DFT results

| compound | symmetry | system | method | remark | result | measured |
|---|---|---|---|---|---|---|
| trigonal ordered GeS₁.₂₅Se₀.₇₅ | P3m1 | - | PBE+D3(BJ) | - | D(E) averaged from about 0.4 eV below to about 0.4 eV above EF 0.184 states/eV per atom | - |
| monoclinic Ta₃VC₄ | P2₁/m | (001) biaxial strain, ε = +1% | LAK | - | D(E) averaged from about 0.4 eV below to about 0.4 eV above EF 0.359 states/eV per atom | - |
| trigonal ordered NbS₁.₂₅Se₀.₇₅ | P3m1 | - | DFT-LDA | doubtful | D(E) averaged from about 0.4 eV below to about 0.4 eV above EF 0.703 states/eV per atom | - |
| CaTiCo10 | P6/mmm | -4.5% biaxial strain in the (0001) plane | GGA-PBEsol | doubtful | D(E) averaged from about 0.4 eV below to about 0.4 eV above EF 1.358 states/eV per atom; spin polarisation in the vicinity of the Fermi level -59.15 %; maximum local spin moment 1.529 μ_B | - |
| HfPt3Te8 | C2/m | - | GGA-PBEsol | - | D(E) averaged from about 0.4 eV below to about 0.4 eV above EF 0.416 states/eV per atom | - |
| monoclinic WO₂ (tungsten dioxide) | P2₁/c | - | GGA-PBE | - | D(E) averaged from about 0.4 eV below to about 0.4 eV above EF 0.203 states/eV per atom | - |
| hexagonal NaMg₁₄Nb | P-6m2 | (11-20) biaxial strain, ε = +3% | revPBE | - | D(E) averaged from about 0.4 eV below to about 0.4 eV above EF 0.560 states/eV per atom | - |
| Rh5CoAl6 | Cmmm | - | GGA-PBEsol | doubtful | D(E) averaged from about 0.4 eV below to about 0.4 eV above EF 0.330 states/eV per atom | - |
| AlTaS4 | P-6m2 | - | DFT-LDA | - | D(E) averaged from about 0.4 eV below to about 0.4 eV above EF 0.605 states/eV per atom | - |
| tetragonal Mg₃FeTe₄ | P-4m2 | (110) in-plane biaxial strain of +3.6%, no out-of-plane cell relaxation | DFT-LDA | doubtful | D(E) averaged from about 0.4 eV below to about 0.4 eV above EF 0.425 states/eV per atom; elastic strain energy 20.39 meV per atom | - |
| rhombohedral Mg₂Mn₃AlS₈ | R-3m | keeping the Mg₂Mn₃AlSe₈ lattice | revPBE | - | D(E) averaged from about 0.4 eV below to about 0.4 eV above EF 0.374 states/eV per atom; spin polarisation in the vicinity of the Fermi level 98.39 %; maximum local spin moment 3.787 μ_B | - |
| monoclinic RuCo₂NiSi₈ | C2/m | (010) biaxial strain, ε = +1% | GGA-PBE | doubtful: the average over energy may be far from the value at the Fermi level itself, and can even change the other way | D(E) averaged from about 0.4 eV below to about 0.4 eV above EF 0.376 states/eV per atom | - |
| orthorhombic SrRuO₃ (SRO) | Imma | - | GGA-PBEsol | - | D(E) averaged from about 0.4 eV below to about 0.4 eV above EF 0.532 states/eV per atom; spin polarisation in the vicinity of the Fermi level -20.98 %; maximum local spin moment 0.942 μ_B | SrRuO3 (Pnma): ordered moment 1.4 μB (for Ru, at a low temperature, by neutron diffraction, on a powder) |
| cubic Sb (antimony) | Im-3m | - | DFT-LDA | doubtful | D(E) averaged from about 0.4 eV below to about 0.4 eV above EF 0.609 states/eV per atom | - |
| Nb3MoS8 | Pmm2 | +1% uniaxial strain along [001] | rev-vdW-DF2 | doubtful | D(E) averaged from about 0.4 eV below to about 0.4 eV above EF 0.576 states/eV per atom | - |
| tetragonal IrNi₃Si₈ | P4/mmm | - | DFT-LDA | - | D(E) averaged from about 0.4 eV below to about 0.4 eV above EF 0.203 states/eV per atom | - |
| trigonal Ti₈Al₄CN₃ | P-3m1 | (0001) biaxial strain, ε = +2% | LAK | - | D(E) averaged from about 0.4 eV below to about 0.4 eV above EF 0.422 states/eV per atom | - |
| rhombohedral HfZr₂GeSe₈ | R3m | P = 4 GPa | GGA-PBEsol | - | D(E) averaged from about 0.4 eV below to about 0.4 eV above EF 0.369 states/eV per atom | - |
| orthorhombic W₂TiMoSe₈ | Pmm2 | P = 1.5 GPa | r²SCAN | - | D(E) averaged from about 0.4 eV below to about 0.4 eV above EF 0.247 states/eV per atom | - |
| trigonal ordered Hf₀.₂Ti₀.₈Se₂ | P-3m1 | P = 4.5 GPa | LDA (VWN) | - | D(E) averaged from about 0.4 eV below to about 0.4 eV above EF 0.317 states/eV per atom | - |
| ZrTaSi4 | Pmma | - | r²SCAN | - | D(E) averaged from about 0.4 eV below to about 0.4 eV above EF 0.358 states/eV per atom | - |
| orthorhombic ordered PtGe₀.₅Si₀.₅ | Pmc2₁ | under uniaxial strain of +1.5% in the [010] direction, other dimensions fixed | DFT-LDA | - | D(E) averaged from about 0.4 eV below to about 0.4 eV above EF 0.264 states/eV per atom; elastic strain energy 2.333 meV per atom; uniaxial tensile stress (negative in compression) 3.963 GPa | - |
| monoclinic GeBiInTe₄ | P2 | - | GGA-PBEsol | - | D(E) averaged from about 0.4 eV below to about 0.4 eV above EF 0.232 states/eV per atom | - |
| trigonal TaW₂Mo₂C₅ | P3m1 | under +1.5% shear between [0001] and [1-100] | r²SCAN | - | D(E) averaged from about 0.4 eV below to about 0.4 eV above EF 0.277 states/eV per atom; elastic strain energy 1.793 meV per atom; shearing stress 3.606 GPa | - |
| hexagonal NbCu₅ | P6₃22 | - | r²SCAN | doubtful: the average over energy may be far from the value at the Fermi level itself, and can even change the other way | D(E) averaged from about 0.4 eV below to about 0.4 eV above EF 0.570 states/eV per atom | - |
| RuAg4 | P-1 | - | DFT-LDA | not the ground state | D(E) averaged from about 0.4 eV below to about 0.4 eV above EF 0.893 states/eV per atom; maximum local spin moment 0.775 μ_B | - |
| trigonal GaB₂P₃ | P3m1 | - | DFT-LDA | - | D(E) averaged from about 0.4 eV below to about 0.4 eV above EF 0.074 states/eV per atom | - |
| hexagonal AgMnO₂ | P6₃/mmc | - | GGA-PBE | not the ground state | D(E) averaged from about 0.4 eV below to about 0.4 eV above EF 0.449 states/eV per atom; spin polarisation in the vicinity of the Fermi level 74.20 %; maximum local spin moment 3.688 μ_B | - |
| tetragonal LiLaBi₂O₇ | I-4m2 | under +1.8% shear between [100] and [001] | DFT-LDA | doubtful | D(E) averaged from about 0.4 eV below to about 0.4 eV above EF 0.115 states/eV per atom | - |
| orthorhombic Hf₂GeNbO₈ | Pmm2 | - | GGA-PBEsol | doubtful | D(E) averaged from about 0.4 eV below to about 0.4 eV above EF 0.201 states/eV per atom | - |
| trigonal AgCu₂Sn | P3m1 | - | GGA-PBE | - | D(E) averaged from about 0.4 eV below to about 0.4 eV above EF 0.257 states/eV per atom | - |
| E-phase TiNiSi | - | (001) biaxial strain, ε = -2% | GGA-PBEsol | - | D(E) averaged from about 0.4 eV below to about 0.4 eV above EF 0.503 states/eV per atom; elastic strain energy 11.69 meV per atom; average in-plane normal stress (+ tensile, − compressive) -7.511 GPa | - |